Simulation summary

GaCu$_2$Pd$_4$Y (space group R-3m)
functional: PET-OMAD-S (machine-learned potential)
remark: without LO-TO splitting
highest-frequency Γ mode without LO–TO splitting: 253 1/cm

GaAl3P4 (space group Amm2)
functional: DFT-PBEsol
hole effective mass m$_h$* harmonically averaged over directions: 0.301 m_e

In$_4$S$_2$Se$_3$Te (space group Pm), under 4.5 GPa pressure
functional: HSE06+D3(BJ)
optical absorption threshold at 10 per micron: 2.241 eV
589 nm reflectivity: 30.76 %
real part of the complex refractive index at 589 nm: 3.440
absorption index k at 589 nm: 0.397
real part of the complex refractive index at 193 nm: 2.060
absorption index k at 193 nm: 2.165

Al$_4$SrBaO$_8$ (space group P1)
functional: rigid-ion Morse (force field)
average volume per atom: 14 A^3/atom

Pd$_2$SnTe$_3$Se$_3$ (space group P3m1)
functional: WC
remark: doubtful: it includes the strain energy of another functional's geometry
enthalpy of formation: -0.3 eV per atom

In$_5$Au$_3$Ag$_3$Co (space group P3m1)
functional: DFT-PBEsol
electronic density of states near the Fermi level (within about 0.4 eV): 0.618 states/eV per atom
near-E$_F$ spin polarization: -37.70 %
maximum site-projected spin moment: 1.697 μ_B

ordered Pt$_2$Ge$_{0.5}$Si$_{0.5}$ (space group P4/mmm)
functional: PET-OMat-S (machine-learned potential)
G$_H$: 56.26 GPa
Hill-averaged Young's modulus: 153.0 GPa
c$_{11}$: 253.9 GPa
c$_{12}$: 193.1 GPa
c$_{13}$: 136.9 GPa
c$_{33}$: 219.3 GPa

Sn$_4$Ge$_2$Se$_3$Te$_3$ (space group P2/m), under 2 GPa pressure
functional: DFT-PBEsol
average volume per atom: 26 A^3/atom

NiGeO$_3$ (space group R32)
functional: r2SCAN+rVV10
enthalpy of formation: -1.6 eV per atom

TlH$_2$N (space group P2$_1$/m), +0.5% (001) biaxial strain
functional: r2SCAN-L
hole effective mass m$_h$* harmonically averaged over directions: 0.858 m_e

Sn$_2$Pb$_4$STe$_5$ (space group P3m1)
functional: optB88-vdW
remark: doubtful
electron effective mass: 0.12 m_e

Pd$_2$CoLa$_3$Mg$_3$ (space group P-62m)
functional: optB88-vdW
electronic density of states near the Fermi level (within about 0.2 eV): 0.789 states/eV per atom

tantalum(IV) sulfide, two-dimensional crystal, uniaxially strained in-plane by -2.4%, normal to a shortest lattice vector
functional: DFT (r2SCAN)
work function φ: 6.0 eV

Mn$_3$Pt$_3$Hf$_2$ (space group Pmmm)
functional: DFT (r2SCAN)
enthalpy of formation: -0.7 eV per atom

CrRbTe$_2$O$_8$ (space group P-3)
functional: PET-OMat-S (machine-learned potential)
G$_H$: 14.14 GPa
Hill-averaged Young's modulus: 33.91 GPa
c$_{11}$: 51.71 GPa
c$_{12}$: 9.32 GPa
c$_{13}$: 11.66 GPa
c$_{33}$: 18.62 GPa

PtRh$_5$Fe$_2$ (space group I4/mmm)
functional: DFT (r2SCAN)
net spin moment: 1.0 μB/atom

Ni$_4$Pd$_3$Mn (space group Immm), at the lattice parameters of MnPd$_3$Cu$_4$
functional: DFT (r2SCAN)
calculated band gap: 0.0 eV

Te$_2$O$_2$SeS (space group Pm), -1% (001) biaxial strain
functional: rev-vdW-DF2
remark: doubtful: it relaxed to a cell whose proportions differ from the given one's by over 8%
hole effective mass m$_h$* harmonically averaged over directions: 0.585 m_e
median optical transition energy E$_{med}$: 3.318 eV
E$_{strain}$: 1.149 meV/atom
direction-averaged in-plane stress σ$_{ip}$ (positive for tension): -0.908 GPa

RhIrBaO$_6$ (space group P-31m)
functional: DFT (r2SCAN)
electronic density of states near the Fermi level (within about 0.4 eV): 0.567 states/eV per atom
near-E$_F$ spin polarization: -2.71 %
maximum site-projected spin moment: 0.091 μ_B

dicesium uranium hexachloride (space group P-3m1)
functional: DFT-PBEsol
a: 7.423 Å
c lattice constant: 6.031 Å
ρ$_{calc}$: 4.134 g cm⁻³
avg. NN distance r$_{NN}$: 2.840 Å
expt.: a = 7.492, c = 6.038 Å (diffraction), density = 4.04 g/cm³ (x-rays)

KIn3I4 (space group Cmmm)
functional: DFT (r2SCAN)
lowest zone-centre optic mode frequency (negative when imaginary): 15.26 1/cm

LaLuAsBi (space group R3m), +1.5% biaxial strain in the (0001) plane
functional: DFT (r2SCAN)
relative change in the (0001) interplanar spacing: -1.378 %

Fr3KBrCl3 (space group Amm2)
functional: r2SCAN+rVV10
average volume per atom: 42 A^3/atom

Sn$_2$As$_2$Se$_5$ (space group P-3m1)
functional: MACE-MPA-0+D3(BJ) (machine-learned potential)
lowest zone-centre optic mode frequency (negative when imaginary): 35.39 1/cm

AlScLu$_2$O$_6$ (space group C2/m), +3% [010] uniaxial strain, lateral dimensions fixed
functional: hybrid DFT (HSE06)
electron effective mass: 0.52 m_e

Li2SiSeO6 (space group R3), on the lattice of Li2SiTeO6
functional: DFT (r2SCAN)
B$_0$: 73 GPa

Ni$_2$CaGeSi (space group P4/nmm)
functional: MACE-MPA-0 (machine-learned potential)
B$_0$: 100 GPa

FeAc$_2$NaO$_6$ (space group Fm-3m)
functional: DFT (r2SCAN)
remark: not the ground state
a: 7.942 Å
ρ$_{calc}$: 8.338 g cm⁻³
avg. NN distance r$_{NN}$: 2.059 Å

CoTa (space group P4/mmm)
functional: hybrid DFT (HSE06)
remark: doubtful: a missing or small moment may come from starting with too little spin, or none
B$_0$: 244 GPa

Al$_2$Pt$_2$Lu (space group P4/nmm), uniaxially strained by +1% along [110]
functional: SG4
average volume per atom: 18 A^3/atom

rhenium(IV) chloride (space group Cmmm)
functional: DFT (LDA)
net spin moment: 0.0 μB/atom

Ti4Mo3 (space group Cm)
functional: hybrid DFT (HSE06)
average volume per atom: 16 A^3/atom